DFT results

La2BeGeO6 (R-3) was studied in HSE06, where its theoretical band gap equals 5.27 eV.
Within r²SCAN, Sr2(AsO4)Cl (Pbcm) is found to have a volume of 17.7 Å³ per atom.
Within HSE06, Hf2SnV5S12 (P-1) is found to have a theoretical band gap of 0.74 eV.
Within r2SCAN+rVV10, AcO (P-3m1) is found to have a shear modulus of 21 GPa and a Young's modulus of 56 GPa.
PrC12Br2 (Fmmm) was studied in r2SCAN+rVV10 (remark: 4f levels left out), where its theoretical band gap equals 0.00 eV.
a CaNi2In2(001) slab (C2/m) (spin polarization neglected) was studied in r²SCAN, where its work function equals 3.97 eV.
Within r2SCAN+U, CuMnVO4 (P-1) is found to have a volume of 15.2 Å³ per atom. Measurements on CuMnVO4 (Cmcm) find a volume of 11.67 Å³/atom (293 K, diffraction).
a KBaLuH6(11-22) slab (P-6m2) was studied in r2SCAN+rVV10, where its surface energy equals 0.58 J/m².
Within r²SCAN, Th2Pd6Ge (Fm-3m) is found to have a formation energy of -0.73 eV per atom.
tetragonal Pt2Si was studied in r2SCAN+rVV10, where its magnetic moment equals 0.00 μB per atom.
an In32Sn2Bi30O(001) slab (Pm) was studied in r²SCAN, where its adsorption energy of whole H2O in r2SCAN equals -0.18 eV.
GeSi9 (C2221) was studied in r2SCAN+rVV10, where its magnetic moment equals 0.00 μB per atom.
Within r2SCAN+U, ilmenite-type MnGeO3 (R-3) is found to have a magnetic moment of 0.00 μB per atom.
Hf3As2 (Pnma) was studied in r²SCAN, where its shear modulus equals 73 GPa and its Young's modulus equals 187 GPa.
Within HSE06, Na3As (Fm-3m) is found to have a theoretical least direct gap of 0.93 eV and a theoretical band gap with spin-orbit coupling of 0.84 eV.
Mg16Sn8Ge8AsN31 (P1) was studied in HSEsol, where its theoretical band gap equals 2.45 eV.
NdPtSb (P63mc) was studied in r²SCAN, where its shear modulus equals 39 GPa and its Young's modulus equals 103 GPa.
Within HSE06, BaIr2S4 (P2_1/m) is found to have a theoretical band gap of 2.19 eV.
LaCuGe (P6_3/mmc) was studied in r²SCAN, where its density equals 6.91 g/cm³, its energy above competing phases equals -58 meV/atom, its cohesive energy equals 4.65 eV/atom and its states at Fermi level equals 0.19 per eV per atom.
Within r²SCAN, a Li3AlO3(110) slab (C222_1) is found to have a surface energy of 0.82 J/m².
CaZn3As3 (P63mc) was studied in r²SCAN, where its formation energy equals -0.55 eV per atom.
Na2MgB4C4 (P2/c) was studied in r2SCAN+rVV10, where its bulk modulus equals 156 GPa.
Within r²SCAN, a Be3N2(111) slab (Ia-3) is found to have an ionization energy of 4.75 eV.
Within r²SCAN, a N interstitial defect in Eu2Si (Pnma) is found to have a change of the cell's net moment with one N atom added of -1 μB.
RbZr6Cl7 (P3) was studied in r2SCAN+rVV10, where its density equals 4.04 g/cm³, its energy above competing phases equals 55 meV/atom, its cohesive energy equals 4.91 eV/atom and its states at Fermi level equals 0.21 per eV per atom.
Within r²SCAN, a NiPSe(100) slab (P2_13) (spin polarization neglected) is found to have a work function of 5.13 eV.
an ordered LiTe0.5S1.5(001) slab (P2_1/c) was studied in r²SCAN, where its surface energy equals 0.23 J/m².
CsPS4 (C222_1) was studied in r2SCAN+rVV10, where its hole self-trapping energy equals 0.24 eV and its depth of the self-trapped hole's level equals 0.78 eV.
ordered CsTe0.75Se0.25 (P2/m) was studied in r2SCAN+rVV10, where its magnetic moment equals 0.00 μB per atom.
The (001) surface of SnWO4 (Pnma) was studied in r²SCAN, where its surface energy equals 0.13 J/m².
Within r²SCAN, a VCrC2(10-14) slab (R-3m) (remark: on (10−14), next to C and Cr) is found to have a barrier to splitting gaseous H2 in r2SCAN of 0.46 eV, a barrier to splitting adsorbed H2 in r2SCAN of 0.54 eV, a transition-state energy for splitting H2 in r2SCAN of 0.46 eV and an energy of H2's fragments side by side in r2SCAN of 0.24 eV.
Interstitial H in Mg3ZnSe4 (P-43m) was studied in the study of a defect (r2SCAN+rVV10, against HSE06's band edges), where its defect's formation energy in mid-gap, under the growth that favours it equals 1.84 eV.